DFT results

Task: estimate the optB88-vdW result for neutral v(N) in aluminum nitride (36-atom cell).
Answer: maximum local spin moment 0.164 Bohr magnetons

Q: What does DFT-PBEsol give for Co3S4 (Fd-3m)?
A: The DOS near EF (about ±0.4 eV) is 0.628 states/eV per atom.

Q: What does DFT-r2SCAN give for Au(Mg) (6-fold site) in Sn3Mg2O8 (P63mc, No. 186) (1 in 4)?
A: The unit cell dimension a is 6.289 Å, the c lattice constant is 9.621 Å, the average distance from the impurity site to the 6 nearest atoms is 2.309 Å and the per-atom volume change ΔV/V0 is 4.548 %.

Task: estimate the DFT-PBEsol result for a (111)-oriented surface of NaTl-type ZnLi (Fd-3m, No. 227) (3.5 Å film).
Answer: ⟨dNN⟩ 2.626 Å, separation of the film's two opposite outermost atomic planes 2.774 Å and minimum interatomic distance 2.478 Å

Task: estimate the DFT-PBEsol result for a (110)-oriented surface of SnZrS4 (Imma, No. 74) (7.6 Å film) (remark: doubtful: it includes the strain energy of another functional's geometry).
Answer: surface energy γ 0.42 J/m^2

Task: estimate the DFT-PBE result for a (11-20)-oriented surface of ordered Mg0.25Zn0.75O (R-3m, No. 166) (4.6 Å film).
Answer: vacuum work function 4.73 eV

Q: What does DFT-PBE give for a neutral Fe interstitial in NbFeSb (F-43m) (24-atom cell) (remark: doubtful: the moment doesn't fit the electron count, so bands are partly filled on this k-mesh)?
A: The total spin moment ms of the cell is 1.865 Bohr magnetons and the maximum local spin moment is 1.764 Bohr magnetons.

As measured, CoAl2O4 (Fd-3m) has an ordered moment of 1.9 μB (spinel, for Co, 3 K, neutron powder diffraction).
Task: estimate the AM05 result for cobalt blue (CoAl2O4).
Answer: maximum local spin moment 2.501 Bohr magnetons

Q: What does DFT-r2SCAN give for the (010) surface of Hg2ZnTe3 (Imm2) (20.0 Å film)?
A: The ⟨dNN⟩ is 2.705 Å, the separation of the film's two opposite outermost atomic planes is 18.31 Å and the minimum interatomic distance is 2.620 Å.

Task: estimate the SevenNet-l3i5 (machine-learned potential) result for neutral v(Ga) in beta-AlGaO3 (C2/m, No. 12) (30-atom cell, from the pure elements).
Answer: ΔEf 9.44 eV

Q: What does SevenNet-0+D3(BJ) (machine-learned potential) give for neutral v(W) (site 2 of 4) in ordered WS1.25Se0.75 (Pm, No. 6) (24-atom cell, from the pure elements)?
A: The ΔEf is 3.12 eV.

Q: What does DFT (LDA) give for a (001) film of In (about 7 Å thick, with Ni for the outermost In)?
A: The magnetic moment per atom is 0.00 Bohr magnetons per atom.